formula & space group & case & method & remark & result & experiment \\
\hline
wurtzite AlN with Sc on 25% of the cation sites, with the dopants filling adjacent basal planes in turn & - & stress-free, Al36Sc12N48 cell & r2SCAN+rVV10 & - & mean in-plane Born effective charge of Sc (plane normal to c) 3.28 e; mean Z*$_{33}$ of Sc (3 ∥ c) 2.66 e; mean in-plane Born effective charge of Al (plane normal to c) 2.55 e; mean Z*$_{33}$ of Al (3 ∥ c) 2.84 e; mean in-plane Born effective charge of N (plane normal to c) -2.74 e; mean Z*$_{33}$ of N (3 ∥ c) -2.79 e & - \\
gaseous NbCl3(NCO) & - & name: trichloro(isocyanato)niobium & ωB97M-V//ωB97X-D3(BJ) & not checked against measurements & adiabatic IE 7.67 eV & - \\
reduced-density amorphous InGaZnO$_{4}$ (ρ = 4.75 g cm⁻³) & - & Ga atom (bonded to 4 O; 3.35 Å from the defect) at an O vacancy (charge 0; the missing O was bonded to 2 In and 1 Ga; nearest metals Ga at 1.4 Å, In at 1.7 Å, In at 2.3 Å, Ga at 3.3 Å and Zn at 3.8 Å) & r2SCAN meta-GGA & not checked against measurements; a learned potential made the glass; with the core hole its sign may differ & initial-state Ga 1s core-level binding energy shift relative to the Ga average in the defect-free film -0.16 eV; initial-state ΔBE(Ga 1s) vs. the same atom without the defect -0.03 eV & - \\
ZnO & - & Vac$_{\mathrm{O}}$-Vac$_{\mathrm{Zn}}$ complex, charge +2, spin 1, about Cs symmetry, nucleus: Zn with 4 O at 1.94 to 2.01 Å, 2.01 Å from the atom with the most spin, mean of 2 alike, the lower in isotropic coupling's size of 2 such & HSE06 hybrid DFT & - & eQV_zz/h (⁶⁷Zn) 17.3 MHz; asymmetry parameter η 0.32; ∫(ρ↑ − ρ↓) dV over the atom's Voronoi cell 0.005 electrons; atomic s spin population ρ$_{s}$ (PAW sphere) -0.005 electrons; site-projected net spin of p character (PAW sphere) -0.006 electrons; d contribution to the site's PAW-sphere spin magnetisation 0.017 electrons & - \\
Ru & P63/mmc & Ti migration by the vacancy mechanism, on Ru's site, paired with a vacancy of Ru & r2SCAN meta-GGA & this method missed its lab check on differences between solutes & diffusion activation energy at the equilibrium vacancy concentration 5.01 eV; Q at fixed vacancy concentration 2.19 eV & - \\
Al$_{2}$O$_{3}$/GaN(0001) interface with a nearby oxygen vacancy & - & 0.8 Å into the amorphous Al2O3 from interface 1, the Ga face, (0001), of GaN against Al2O3, total charge +1, reaction: H in the O vacancy → the vacancy + H on a nearby anion & HSE06 hybrid DFT & one path at one site in one model; not checked against measurements & energy barrier from the initial state to the transition state 2.41 eV & - \\
Si & - & point defect Pt$_{\mathrm{i}}$, charge +1, spin 1/2, about C2h symmetry, nucleus: Pt with 6 Si at 2.38 to 2.43 Å, part of the defect, 2.38 Å from the atom with the most spin & r2SCAN on HSE06 geometries & transition-metal guests' couplings missed their lab check; probably depends on the cell's size; the orbital term is left out, and may be large; in a test radical the isotropic part was over 25% off the all-electron value & b(¹⁹⁵Pt) (A$_{∥}$ = a$_{iso}$ + 2b) -18.9 MHz & - \\
isolated neutral Ag–Pb atom pair & - & lowest electronic state found, relative to the separate atoms & scalar-relativistic r2SCAN & not checked against measurements & two-body interaction energy at 0.4 Å separation 8495.3 eV; two-body interaction energy at 0.45 Å separation 5939.8 eV; two-body interaction energy at 0.5 Å separation 4295.9 eV; two-body interaction energy at 0.6 Å separation 2411.5 eV; two-body interaction energy at 0.7 Å separation 1398.4 eV; two-body interaction energy at 0.8 Å separation 831.8 eV & - \\
orthorhombic CuS & Cmcm & r2SCAN structure, axes a < b < c & LAK + Boltzmann transport with a constant mean free path & the same calculation in r2SCAN missed its lab check; so anisotropic that a polycrystal's value can lie far from the mean & Hall carrier density at 295 K from the absolute value of the average Hall coefficient 1.31 ×10²² cm⁻³; ratio of Hall mobility to mean free path (in nm) at 295 K 2.17 cm² V⁻¹ s⁻¹ & - \\
0.5 ML O(3-fold hollow)/Mo(110)-(2×1) & - & surface Mo atom (bonded to O and 10 Mo, and to O of the adsorbate; 1.2 Å below the adsorbate-free surface's top heavy atom; one of 2 alike) beside reacted N2O (split into N2 (on Mo) and O (on Mo)), coverage 0.89 per nm² & PBEsol ΔSCF on r2SCAN+rVV10 geometries & other products may be lower & Fermi-referenced Mo 3d5/2 XPS binding energy calibrated to a single measured peak 228.22 eV; molybdenum 3d5/2 core-electron binding energy shift (ΔCEBE) from the same level in the substrate 0.32 eV & - \\
gaseous ethylenediamine & - & C atom (bonded to 2 H, N and C; one of 2 alike), isolated molecule & HSE06 ΔSCF on r2SCAN+rVV10 geometries & - & C 1s BE (vs. E$_{vac}$, one-point calibration to experiment) 291.33 eV; C 1s chemical shift referenced to the carbon atom bonded to 4 H in the free CH$_{4}$ molecule 0.49 eV & - \\
reaction Ir(MeCp)(chd)* → Ir(chd)* + (MeCp)* on Ir(111) precovered with 5.0 O per nm² & - & 1.61 nm² cell, chd: 1,3-cyclohexadiene & RPBE//rev-vdW-DF2 & the barrier may be too high, as the path starts above the reactants' lowest state; the clean surface's value is doubtful; DFT didn't follow the whole path; it binds differently on the clean surface & difference in gas-referenced transition-state energy between the covered and clean surfaces (covered − clean) -0.15 eV & - \\
amorphous HfO$_{2}$ surface with an OH density of 6.7 nm⁻² & - & CF3C2H4SH adsorbed, 1.19 nm² cell & ωB97M-V//r2SCAN+rVV10 & not checked against measurements; one patch of a glass that a learned potential made & energy of molecular adsorption, with negative values meaning bound -1.17 eV & - \\
dissociation of adsorbed OOH into adsorbed OH and O on Cu(111) & - & - & rev-vdW-DF2 & not checked against measurements & reaction energy at infinite separation of the adsorbed species -2.58 eV & - \\
atomic F adsorbed on α-cristobalite SiO2(101) with 4.9 Si-H per nm² & - & coverage 0.61 per nm² & r2SCAN+rVV10 & at best metastable, as a reacted form is lower in r2SCAN+rVV10; a bond of the surface opens & closest bonding distance of adsorbate F to surface Si 1.58 Å & - \\
gaseous MoCl4(PMe3)2 & - & name: tetrachlorobis(trimethylphosphine)molybdenum & ωB97M-V without VV10//ωB97X-D3(BJ) & - & permanent dipole moment (PDM) 0.34 D & - \\
gas-phase dissociation Ge(OH)(dmamp)⁻ (rearranged) → Ge(OH)⁻ + dmamp & - & dmamp: 1-dimethylamino-2-methyl-2-propoxo & ωB97M-V//ωB97X-D3(BJ) & not checked against measurements; the ion is at best metastable; a dipole-bound anion wouldn't show in this basis & dissociation energy D_0 3.62 eV & - \\
AlRh & Pm-3m & 0.2 at.% excess Al & PBEsol + transition-state theory with r2SCAN vibrations & the same calculation in r2SCAN missed its lab check on diffusion in compounds; a lower path may exist & diffusion activation energy Q of Al for net transport, not tracer diffusion, at 300 °C 4.00 eV; log10 D_Al (cm²/s) at 100 °C, net transport, not tracer -55.4; log10 D_Al (cm²/s) at 300 °C, net transport, not tracer -36.5; log10 D_Al (cm²/s) at 400 °C, net transport, not tracer -31.3 & - \\
gas-phase reaction SiH3(OCH2CF3) → SiH2 + CF3CH2OH & - & - & transition-state theory on r2SCAN-D4//PBE0-D3(BJ) & not checked against measurements; the saddle lies below the separated products & log10(k∞/s⁻¹) at 200 °C -20.6; log10(k∞/s⁻¹) at 300 °C -14.6; log10(k∞/s⁻¹) at 400 °C -10.4 & - \\
gas-phase ion-pair formation e⁻ + SnPhCl3 → SnPhCl2⁺ + Cl⁻ + e⁻ & - & - & ωB97M-V//ωB97X-D3(BJ) & not checked against measurements & thermochemical threshold E$_{th}$(0 K) 7.60 eV & - \\
Os2Al3-type Ru2Al3(110) with a flat, clean surface & - & 155 Å² surface cell & r2SCAN meta-GGA & - & first interlayer spacing relaxation (negative if contracted) -0.5 % & - \\
C dangling bond with three Si back bonds near the interface of SiO$_{2}$ on 4H-SiC{0001} polar faces & - & 0.8 Å into the 4H-SiC from interface 2, the C face, (000-1), of 4H-SiC against SiO2, total charge 0, reaction: C-F + H2O → C-OH + HF & r2SCAN+rVV10 & one path at one site in one model; an end point may not be fully relaxed; the reactants have a lower arrangement; not checked against measurements & IS energy vs. isolated neutral passivated site + H$_{2}$O(g) -0.38 eV & - \\
SiH3 adsorbed on Si-terminated C54-TiSi2(111) precovered with 17.6 Si per nm² & - & 1.36 nm² cell & r2SCAN+rVV10//rev-vdW-DF2 & the same calculation in rev-vdW-DF2 missed its lab check on clean surfaces; the surface itself rearranges; the layer rearranges into a lower form than its reference; the layer has a lower arrangement that the search missed; the search may have missed a lower arrangement of the layer & formation energy referenced to gas-phase SiH$_{4}$ and H$_{2}$ -1.04 eV; change in E$_{ads}$ with respect to the pristine surface (positive = less strongly bound) -0.61 eV & - \\
4H-SiC & - & point defect Sc$_{\mathrm{Si}}$, on the quasi-cubic site of Si, net spin 1 μB at charge 0 and 0 μB at charge -1 & DD-r2SCAN & such values missed their lab check & E$_{rel}$ (q = 0, from the q = -1 geometry) 0.38 eV; mean number of phonons emitted (Huang–Rhys factor) on relaxing in charge state 0 from the charge -1 geometry 6.7; effective harmonic phonon energy of the q = 0 potential energy curve in the 0/-1 configuration coordinate diagram 49 meV; E$_{rel}$ (q = -1, from the q = 0 geometry) 0.47 eV; mean number of phonons emitted (Huang–Rhys factor) on relaxing in charge state -1 from the charge 0 geometry 8.0; effective harmonic phonon energy of the q = -1 potential energy curve in the 0/-1 configuration coordinate diagram 52 meV & - \\
Si(001)-(2×1)-H surface & - & reaction GeH4(g) + H* → GeH3* + H2(g) (exchange with a surface group; the molecule's Ge atom gives one of its own H atoms to the leaving group, and takes the surface's) at a surface Ge atom next to Si, 2.36 nm² cell & RPBE//r2SCAN+rVV10 & not checked against measurements & adsorption energy before reaction (negative if bound) 0.18 eV; energy of the separated products relative to the separated reactants -0.22 eV; energy of the adsorbed products relative to the separated reactants, before desorption -0.23 eV; desorption energy of the gaseous product 0.00 eV & - \\
one Sn atom on defect-free freestanding single-layer InSe & - & where it lands, in a periodic sheet of 64 atoms & HSE06+rVV10 on r2SCAN+rVV10 geometries & - & HOMO energy relative to the vacuum level on the atom's side -5.19 eV; LUMO energy relative to the vacuum level on the atom's side -3.78 eV & - \\
B20 AlPt & - & - & DFT (PBEsol) & - & unit-cell parameter a 4.8685 Å & a = 4.864 Å (cubic chiral B20 (FeSi type), 300 K, powder XRD) \\
the gas-phase reaction Ti(CH3)2Cp2 → Ti(CH2)Cp2 + CH4 & - & - & rev-vdW-DF2//PBE0-D3(BJ) & the same calculation in ωB97M-V missed its lab check on main-group barriers & single-step activation enthalpy at 298 K 106.3 kJ mol⁻¹ & - \\
HCl on bare alpha-Al$_{2}$O$_{3}$(1-102) & - & coverage 0.82 per nm², reacted: split into Cl (on Al) and H (on O), 1 Cl-H bond opened & HSE06-D3//r2SCAN+rVV10 & not checked against measurements; other products may be lower & reactive adsorption energy from the gas (negative if exothermic) -2.05 eV & - \\
host-atom diffusion along the Σ9 (221)[1-10] symmetric tilt CSL boundary in Al (fcc) & - & - & DFT (PBEsol) & the same calculation in r2SCAN missed its lab check & V_Al migration barrier along [1-10] 0.27 eV; V_Al migration barrier along [11-4] 0.27 eV; Al SIA migration energy along [1-10] 0.23 eV; Al SIA migration energy along [11-4] 0.33 eV & - \\
(100) facet of δ-ZnCl$_{2}$ & - & reaction Zn* + Cl* + Hacac(g) → Zn(acac)* + HCl(g) at a top Zn atom (originally bonded to 4 Cl), 1.82 nm² cell & RPBE//r2SCAN+rVV10 & not checked against measurements & ΔE$_{uptake}$ of the ligand 1.03 eV & - \\
PbOCl + Cl channel of gas-phase PbOCl$_{2}$ dissociation & - & - & r2SCAN-D4//ωB97X-D3(BJ) & not checked against measurements & ΔE$_{diss}$(0 K) 1.69 eV & - \\